| Compound | Symmetry | System | experimental value | Theory | Calculated band gap [eV] |
|---|---|---|---|---|---|
| barium sulphate (BaSO4) | Pnma | - | - | evGW0 | 9.95 |
| ordered Mg0.75Zn0.25Se | Cm | - | - | HSEsol | 3.07 |
| potassium lanthanum sulfide (KLaS2) | R-3m | - | KLaS2 (R-3m): optical gap = 3.82 eV (at room temperature, from the photoluminescence excitation spectrum, on a lightly Eu-doped single crystal) | GW (G0W0@r²SCAN) | 4.10 |
| RbLiMgSe2 | I-4m2 | - | - | HSEsol | 3.45 |
| elpasolite Rb2NaScF6 | - | - | - | DFT (r2SCAN) | 7.82 |
| AlSeCl | P21/c | - | - | hybrid DFT (HSE06) | 4.91 |
| calcium bismuth tantalate (CaBi2Ta2O9) | Fmm2 | - | - | DFT (r2SCAN) | 3.01 |
| Ba2MgCl6 | Fm-3m | - | - | hybrid DFT (HSE06) | 5.55 |
| B2CS | Pna21 | - | - | DFT (r2SCAN) | 1.73 |
| cobalt phosphosulphide (CoPS) | P21/c | - | CoPS (pyrite-type derivative, tetragonal): band gap = 0.4 eV (298 K) | DFT (r2SCAN) | 0.00 |
| Th2Ru9B6 | P6/mmm | treated as non-magnetic | - | DFT (r2SCAN) | 0.00 |
| Li7N2F | Cm | - | - | hybrid DFT (HSE06) | 2.65 |
| LaNi2Ru3 | P6/mmm | - | - | DFT (PBEsol) | 0.00 |
| Ba2MgBiN | P4/mmm | - | - | hybrid DFT (HSE06) | 0.00 |
| CsSrTaO4 | Cmcm | - | - | hybrid DFT (HSE06) | 4.43 |
| PdSeCl | C2/m | - | - | hybrid DFT (HSE06) | 1.65 |
| UO2(OH)2·H2O | Ima2 | - | - | hybrid DFT (HSE06) | 4.00 |
| KAgMnCl6 | I-4 | - | - | r²SCAN+U | 0.00 |
| Pd2S3Br | C2/m | - | - | hybrid DFT (HSE06) | 1.02 |
| yttrium oxyselenide (Y2O2Se) | P-3m1 | - | - | r²SCANh | 3.17 |
| LuAgCu4S4 | P2/c | - | - | hybrid DFT (HSE06) | 1.77 |
| CsTaSe3 | Cmc21 | - | - | hybrid DFT (HSE06) | 0.45 |
| CaZnSi2P4 | Pc | - | - | hybrid DFT (HSE06) | 1.98 |
| Al3BO6 | P21 | - | - | hybrid DFT (HSE06) | 7.69 |
| K3TeO3F3 | R3 | - | - | hybrid DFT (HSE06) | 4.80 |
| MgSiTe3 | Pcca | - | - | r²SCAN+rVV10 | 1.81 |
| titania (TiO2) | Pmmn | - | TiO2 (phase not stated): band gap = 3.2 eV (pure) | DFT (PBE) | 3.01 |
| Mn5Co7B6 | Pmm2 | - | - | DFT (r2SCAN) | 0.00 |
| HfIr | P213 | - | - | DFT (r2SCAN) | 0.00 |
| KAlSiS4 | I-4 | - | - | HSEsol | 5.00 |
| RbAuCl2 | I-42m | - | - | r²SCAN+rVV10 | 2.88 |
| CdS2O7 | P21/c | start: r²SCAN | - | GW (G0W0@r²SCAN) | 8.04 |